According to DFT (PBEsol), a (001)-cut slab of GaN (thickness ~8 Å, Al replacing the outermost Ga atoms) has an IP of 4.95 eV. According to PBE+D3, a sheet of Sb2SeTe2 (space group R3m) (1 layer) (remark: doubtful) has an IP of 4.90 eV. According to HSE06 hybrid DFT, the (10-10) surface of wurtzite CdSe (space group P63mc) (14.9 Å film) has an IP of 6.22 eV. In the lab, CdSe (wurtzite, P63mc) shows an ionisation energy of 6.62 eV (photothreshold). At the HSE06@PBE level, a (0001)-oriented surface of alpha-Ga2O3 (space group R-3c, No. 167) (6.7 Å thick) shows an IP of 8.52 eV. At the HSE06@PBE level, a free-standing 2D crystal of Hf2SSe3 (space group P-3m1, No. 164) (2-layer-thick film) shows an IP of 6.14 eV. At the PW91 level, a free-standing 2D crystal of HfSe2 shows an IP of 5.43 eV. At the DFT (PBEsol) level, a (11-20)-oriented surface of AsGaInP (space group P3m1, No. 156) (8.3 Å thick) shows an IP of 5.29 eV. At the DFT (PBE) level, a (100)-oriented surface of BaGaLaO4 (space group I4mm, No. 107) (4.0 Å thick) shows an IP of 4.27 eV. At the DFT-LDA level, a sheet of Bi2Te2Se (space group R3m) (1 layer) (remark: doubtful) shows an IP of 5.35 eV. According to r2SCAN+D3(BJ), a (001)-oriented surface of LaO4Sb (space group Pbcn, No. 60) (7.7 Å thick) has an IP of 6.51 eV. According to DFT (PBE), a free-standing 2D crystal of S4Se2W3 (space group Cm, No. 8) (2-layer-thick film) (remark: doubtful) has an IP of 5.58 eV. According to r2SCAN meta-GGA, a (110)-oriented surface of MgSe2Sr (space group P4/mmm, No. 123) (5.9 Å thick) has an IP of 4.93 eV. At the HSE06@PBE level, a (11-20)-oriented surface of Cd2MgO3 (space group P3m1, No. 156) (3.4 Å thick) shows an IP of 6.83 eV. At the PBE+D3(BJ) level, a sheet of BiSbSeTe2 (space group R3m) (2 layers) (remark: doubtful) shows an IP of 4.98 eV. At the DFT (PBEsol) level, a sheet of HfZrSeS3 shows an IP of 5.99 eV. At the PBE+D3(BJ) level, a free-standing 2D crystal of S3Sb4Te3 (space group Cm, No. 8) (2-layer-thick film) (remark: doubtful) shows an IP of 4.31 eV. At the DFT-LDA level, a free-standing 2D crystal of Bi2Sb4Te9 (space group Cm, No. 8) (2-layer-thick film) shows an IP of 4.95 eV. According to DFT (PBE), a (100)-oriented surface of F4MgZn (space group Cmmm, No. 65) (10.1 Å thick) has an IP of 8.75 eV. At the PBE+rVV10L level, neutral antisite Te on the Hf sublattice (TeHf) in a sheet of Hf2S4Te2Zr (36 atoms per supercell) shows an IP of 5.65 eV. At the PBEsol+D3(BJ) level, a free-standing 2D crystal of rhombohedral Bi2Te3 (1L) shows an IP of 5.41 eV. In the lab, Bi2Te3 (R-3m) shows an ionisation energy of 5.3 eV (photoemission threshold). According to DFT (PBEsol), a free-standing 2D crystal of S3SeZr2 has an IP of 6.01 eV. According to DFT (PBEsol), a free-standing 2D crystal of Ge2S5Se3Sn2 (remark: doubtful) has an IP of 5.85 eV. According to DFT-LDA, a (110)-oriented surface of tetragonal S2Si (space group I-42d, No. 122) (7.8 Å thick) has an IP of 6.86 eV. At the HSE06@PBE level, a (10-10)-oriented surface of wurtzite InP (space group P6_3mc, No. 186) (3.6 Å thick) shows an IP of 5.73 eV. When InP (F-43m) is measured, the ionisation energy is 5.7 eV (photoemission threshold). At the HSE06 hybrid DFT level, a sheet of Bi2Sb2Te5Se (space group Cm) (2 layers) (remark: doubtful) shows an IP of 5.36 eV. According to rVV10, a free-standing 2D crystal of MoTe4W (space group C2/m, No. 12) (4-layer-thick film) has an IP of 4.84 eV. At the DFT (PBE) level, a (010)-oriented surface of Bi4ClO4P (space group C2/m, No. 12) (7.8 Å thick) shows an IP of 4.55 eV. According to DFT-LDA, a sheet of SnPtS4 (space group P2/m) (1 layer) has an IP of 6.25 eV. According to HSE06@PBE, a (100)-oriented surface of O3SnZn (space group C2/m, No. 12) (12.6 Å thick) has an IP of 7.61 eV. At the HSE06@PBE level, a sheet of BaSnF4 (space group P4/nmm) (1 layer) shows an IP of 6.37 eV. According to HSE06@PBE, the (110) surface of zinc-blende ZnSe (space group F-43m) (10.1 Å film) has an IP of 6.38 eV. In experiments on it, the ionisation energy is 6.82 eV ((110) face). At the HSE06@PBE level, a (100)-oriented surface of Cd2SSe (space group Pmn2_1, No. 31) (6.3 Å thick) shows an IP of 6.36 eV.